Calculated properties

* In0.9Sc0.1TaO4 (P2/c), random alloy: DFT-r2SCAN volume per atom 12.1 Å³ per atom
* Mg4Cu5Zn (P4/mmm, #123): DFT-r2SCAN volume per atom 14.6 Å³ per atom
* HgAlBr4 (P-1): r²SCAN+rVV10 volume per atom 30.7 Å³ per atom
* Mo0.95Ru0.05S2 (R3m, #160), disordered solid solution: r²SCAN+rVV10 volume per atom 18.1 Å³ per atom
* rhombohedral BiAlO3 (R3c): DFT-r2SCAN volume per atom 11.1 Å³ per atom
* Ni0.375Mg0.625WO4 (P2/c, #13), disordered solid solution: r²SCAN+U volume per atom 10.8 Å³ per atom
* Cr2.5W2.5Si3 (I4/mcm, #140), disordered solid solution: DFT-r2SCAN volume per atom 13.4 Å³ per atom
* W0.75Au0.25 (Im-3m, #229), disordered solid solution: DFT-r2SCAN volume per atom 16.3 Å³ per atom
* Sr2V0.75Fe0.25O4 (I4/mmm, #139), disordered solid solution: r²SCAN+U (remark: One of its two starts of the spins gave no result, and may have been far lower, so its energies are only upper limits) volume per atom 13.3 Å³ per atom
* NiPdP (P-62m, #189): DFT-r2SCAN volume per atom 12.5 Å³ per atom
* Co2Fe0.5Hf0.5Al (Fm-3m, #225), disordered solid solution: DFT-r2SCAN volume per atom 12.5 Å³ per atom
* Mn3Cr(PO4)6 (R3, #146): DFT-r2SCAN volume per atom 11.9 Å³ per atom
* NbRhS4 (Pmn21, #31): r²SCAN+rVV10 volume per atom 19.2 Å³ per atom
* Cu2InAlS4 (I-4): DFT-r2SCAN volume per atom 19.7 Å³ per atom
* bismuth diselenide (C2/m, #12): r²SCAN+rVV10 volume per atom 30.2 Å³ per atom
* aluminum thiophosphate (C2/m, #12): r²SCAN+rVV10 volume per atom 20.4 Å³ per atom [observed: AlPS4 (P222): volume 23.99 Å³/atom (diffraction)]
* famatinite-type Cu3AsSe4: DFT-r2SCAN volume per atom 21.4 Å³ per atom
* NbFe0.5Rh0.5P (Pnma, #62), disordered solid solution: DFT-r2SCAN volume per atom 13.4 Å³ per atom
* ScPd2Sn0.75Al0.25 (Fm-3m, #225), disordered solid solution: DFT-r2SCAN volume per atom 17.1 Å³ per atom
* Nb0.5W0.5B (Cmcm, #63), disordered solid solution: DFT-r2SCAN volume per atom 10.8 Å³ per atom
* Bi2Ge0.75Mn0.25Te4 (R-3m, #166), disordered solid solution: r²SCAN+rVV10 volume per atom 32.3 Å³ per atom
* Y0.75Ca0.25TiO3 (Pnma, #62), disordered solid solution: r²SCAN+U volume per atom 11.5 Å³ per atom
* FeH10C8O12 (P-1, #2): r²SCAN+U+rVV10 volume per atom 9.0 Å³ per atom [observed: volume 9.52 Å³/atom (298 K, diffraction)]
* Ag2BeGeSe4 (I-4, #82): DFT-r2SCAN volume per atom 23.0 Å³ per atom
* berlinite-type gallium phosphate: DFT-r2SCAN volume per atom 12.8 Å³ per atom [observed: volume 12.60 Å³/atom (173 K, diffraction)]
* CaB2C2 (I4/mcm, #140): DFT-r2SCAN volume per atom 10.6 Å³ per atom
* cubic antiperovskite K3OBr: r²SCAN+rVV10 volume per atom 27.3 Å³ per atom
* Ba2Bi2Se5 (P-3m1): r²SCAN+rVV10 volume per atom 31.9 Å³ per atom
* LaZnPO (P4/nmm, #129): DFT-r2SCAN volume per atom 18.1 Å³ per atom
* TiPt1.5Ir1.5 (Pm-3m), random alloy: DFT-r2SCAN volume per atom 14.6 Å³ per atom
* SrV6O11 (P63/mmc, #194): DFT-r2SCAN volume per atom 10.5 Å³ per atom [observed: volume 10.70 Å³/atom (diffraction)]
* distrontium rhodate (I4/mmm, #139): DFT-r2SCAN volume per atom 13.7 Å³ per atom